Calculated properties

Crystal  Symmetry  System  Theory  Average volume per atom [Å³ per atom]  expt.
trigonal HfN3Ta2  P-3m1, #164  -  MACE-MPA-0 (machine-learned potential)  11.2  -
hexagonal Au2InMgSn  P-6m2, #187  -  DFT (PBE)  23.4  -
orthorhombic AlN3ScY  Imm2, #44  under uniaxial strain of +1.2% in the [001] direction  DFT-LDA  11.3  -
NaTl-type LiCd  Fd-3m  -  PET-OMat-S (machine-learned potential)  19.2  -
trigonal GaSb3Se3Te3  P3m1, #156  -  PBE+D3(BJ)  29.0  -
orthorhombic AlInN2  Pna2_1, #33  under uniaxial strain of -1% in the [010] direction  r2SCAN meta-GGA  12.7  -
monoclinic HfS3SeSn  Cm, #8  (001)-plane biaxial strain: +2%  PBE+D3(BJ)  23.7  -
chalcopyrite copper indium diselenide  I-42d, #122  -  DFT-LDA  23.3  volume = 24.30 Å³/atom (293 K, diffraction)
orthorhombic CNTi2  Pmm2, #25  -  PET-OMat-S (machine-learned potential)  10.3  -
zinc-blende GaP  F-43m  -  DFT-LDA  19.5  volume = 20.24 Å³/atom (diffraction)
HfZr2NbO8  R-3m  at 2.5 GPa  r2SCAN+rVV10  10.6  -
Mg2ZnO3  P-3m1  -1% uniaxial strain along [0001]  DFT (PBEsol)  9.4  -